DFT results

crystal  symmetry  system  theory  atomic volume [Å3/atom]  measured
yttrium gallium telluride YGaTe3  No. 36  -  rVV10  35  -
La3Au3SbP2H3  No. 146  -  GGA-PBEsol  18  -
Ru-Cu compound RuCu2  No. 63  -  r2SCAN+SOC  12  -
cesium silver fluoride CsAgF5  No. 12  -  HSE  19  -
cubic CaF2  -  -  SevenNet-l3i5 (machine-learned potential)  14  volume = 13.58 Å³/atom (diffraction)
Co2NiSn4  R-3m  -  HSE  18  -
La-Rh-Zn compound LaRh2Zn3  No. 191  [1-100] axis strained uniaxially by -1%  PET-MAD-S 1.6 (machine-learned potential)  17  -
copper bismuth sulfide CuBiS2  No. 62  [001] axis strained uniaxially by -0.8%  GGA-PBEsol  21  unstrained CuBiS2 (Pnma): volume = 21.81 Å³/atom (diffraction)